First-principles data

When TaTi15N8 (Imm2) is calculated with mBEEF, the density of states within about 0.4 eV of the Fermi level is 0.471 states/eV per atom.

When an Ag dopant on a Cr site (Ag_Cr) in A15 trichromium silicide (substitution level 1/24) is calculated with rMS-RPBEl (remark: doubtful: it includes the strain energy of another functional's geometry), the substitution energy is 3.28 eV.

When a Na dopant on a Li site (Na_Li) in LiCd₂GaSe₄ (#82) (substitution level 1/4) is calculated with r2SCAN+rVV10 (remark: doubtful: it includes the strain energy of another functional's geometry), the substitution energy is 0.57 eV.

We ran hybrid DFT (HSE06) on Cs₂NiCl₅ (#107) and found that its mean electron effective mass is 2.55 electron masses.

When the (001) surface of Sc4O5 (I4/m) (8.6 Å film) is calculated with hybrid DFT (HSE06), the work function is 1.73 eV.

We ran PBEsol+DMFT on CoRh₄ (#87) and found that its calculated band gap is 0.00 eV.

When a TaNb₃Ti₂C₆(110) slab (#12) (t_film = 8.9 Å) is calculated with MACE-MPA-0 (machine-learned potential), the surface energy is 2.44 J/m².

We ran DFT (r2SCAN) on a neutral La vacancy (next to 3 S and 3 Se) in La8AsSe4S3 (R-3m) (32-atom cell) and found that its mean outward shift of the defect site's first shell of neighbours is 0.066 Å and its largest shift of a host atom is 0.132 Å.

We ran hybrid DFT (HSE06) on a neutral U vacancy defect (Vac_U) in beta-UNiO₄ (24 atoms per supercell) (remark: doubtful: the cell, or its vacuum, may be too small for this result) and found that its net spin moment of the cell is 4 μB and its largest spin moment on one atom is 1.259 μB.

We ran DFT (PBEsol) on FeNb₂Te₃S₃ (#8) and found that its density of states within about 0.4 eV of the Fermi level is 0.520 states/eV per atom, its spin polarisation near the Fermi level is -39.86 % and its largest spin moment on one atom is 2.541 μB.

When Pt₂PdGe₄ (#166) is calculated with DFT (r2SCAN), the lattice constant a is 3.987 Å, the lattice constant c is 26.82 Å, the density is 10.62 g/cm³, the mean distance to the nearest neighbour is 2.558 Å and the shortest distance between two atoms is 2.487 Å.

We ran DFT (r2SCAN) on a neutral native Li interstitial (Liᵢ) in Li₂MnF₅ (#15) (32 atoms per supercell) and found that its net spin moment of the cell is 1 μB and its largest spin moment on one atom is 4.301 μB.

When a neutral F interstitial in RbNiBr3 (P63/mmc) (30-atom cell) is calculated with WC (remark: not the ground state), the net spin moment of the cell is 11 μB and the largest spin moment on one atom is 1.341 μB.

We ran DFT (PBEsol) on an Ag dopant on a Pd site (Ag_Pd) (site 1 of 2) in Sr₈Pd₅Au (#82) (20% Ag doping) and found that its density of states within about 0.4 eV of the Fermi level is 0.479 states/eV per atom.

When Ba5Ta4O15 (P-3m1) is measured, the volume is 14.29 Å³/atom (298 K, diffraction). We ran SevenNet-l3i5 (machine-learned potential) on hexagonal perovskite Ba₅Ta₄O₁₅ and found that its volume is 14.9 Å³ per atom.

We ran hybrid DFT (HSE06) on a Si dopant on an O site (Si_O) (next to 1 Ni) in Ba₃NiO₄ (#167) (6.25% Si doping) and found that its lattice constant a is 7.942 Å, its lattice constant c is 16.91 Å, its mean distance from the doped site to its nearest neighbour is 2.059 Å and its change in volume per atom is 4.309 %.

We ran DFT (r2SCAN) on an O dopant on a S site (O_S) in ordered Cs₁.₅Rb₀.₅S (#115) (substitution level 1/16) and found that its substitution energy is 0.89 eV.

When a LiLaSn₂(001) slab (#63) (t_film = 11.3 Å) is calculated with HSE03, the work function is 3.77 eV.

We ran r2SCAN+rVV10 on neutral In on the Sr site (In_Sr) (next to 4 Au and 12 In) in Sr₂AuIn₇ (#99) (30 atoms per supercell) and found that its density of states within about 0.4 eV of the Fermi level is 0.308 states/eV per atom.

We ran DFT (PBEsol) on a film with its surfaces parallel to the (110) planes of WIr (~8 Å thick, outermost Ir replaced by Rh) and found that its density of states within about 0.2 eV of the Fermi level is 0.854 states/eV per atom.

We ran r2SCANh on an Al dopant on an In site (Al_In) (site 1 of 3) in ScIn₃GaN₅ (#44) (substitution level 1/15) and found that its calculated widest gap near the Fermi level is 1.436 eV and its calculated gap between filled and empty levels is 1.436 eV.

We ran r2SCAN+D3(BJ) on a free-standing 2D crystal of Hf₃TiS₂Se₆ (#12) (number of layers: 1) and found that its ionization potential is 5.84 eV.

We ran DFT-LDA on an ordered Zr₀.₆Ti₀.₄N(010) slab (#71) (t_film = 6.7 Å) and found that its work function is 2.89 eV.

We ran PET-OMat-S (machine-learned potential) on Pt4Cu2InGa (I4/mmm) and found that its shear modulus (Hill average) is 64.99 GPa, its Young's modulus (Hill average) is 173.6 GPa, its highest zone-centre vibration of the computed cell is 220.8 cm⁻¹, its energy of mixing from Pt2CuGa and Pt2CuIn in the P4/mmm structure is 18.88 meV/atom, its Poisson's ratio (Hill average) is 0.335 and its longitudinal speed of sound in a polycrystal is 4.186 km/s.